First-principles data

BiNiAuAg (space group P3m1) by rev-vdW-DF2 -> volume 19 A^3/atom
Cu₃As (space group Pm3̄m) by B3LYP -> volume 25 A^3/atom [expt.: Cu3As (P-3c1): volume = 13.48 Å³/atom (diffraction)]
D022 Al₃V, +2% (110) biaxial strain by TPSS -> volume 15 A^3/atom
Nb₅Si₃ (space group I4/mcm), at 12 GPa by r2SCAN+D3(BJ)-ATM -> volume 15 A^3/atom [expt.: Nb5Si3 (I4/mcm) at ambient pressure: volume = 15.91 Å³/atom (diffraction)]
Al₂Te₃ (space group Imm2) by CHGNet 0.3.0 (machine-learned potential) -> volume 33 A^3/atom
LiICl₂ (space group P6₃/mmc), at 0.5 GPa by DFT-HSE06 -> volume 27 A^3/atom
Zn₃Pb₂S₅ (space group R3m), at 3 GPa by DFT-r2SCAN -> volume 23 A^3/atom
Pt₅W (space group P4/mmm), at 16 GPa by OFR2 -> volume 14 A^3/atom
AgAu₂Sc₃ (space group P4/mmm) by DFT-PBEsol -> volume 19 A^3/atom
Al₆CuRu₂ (space group C2/m), uniaxially strained by +1.2% along [100] by vdW-DF-cx -> volume 14 A^3/atom
YLuAl2O6 (space group P-3m1) by DFT-r2SCAN -> volume 12 A^3/atom
Ti₄C₃O (space group Cmmm) by DFT-r2SCAN -> volume 10 A^3/atom
ZnAt₂ (space group I4̄2d) by DFT-PBEsol -> volume 39 A^3/atom
Ta₂SrO₆ (space group P4/mmm) by TPSS -> volume 14 A^3/atom [expt.: Ta2SrO6 (Pnma): volume = 13.12 Å³/atom (diffraction)]
Sn₇S₂Se₂Te₃ (space group C2/m), uniaxially strained by -1.5% along [100] by DFT-PBEsol -> volume 27 A^3/atom
Ag₂KCs₃P₂ (space group Pm) by DFT-HSE06 -> volume 34 A^3/atom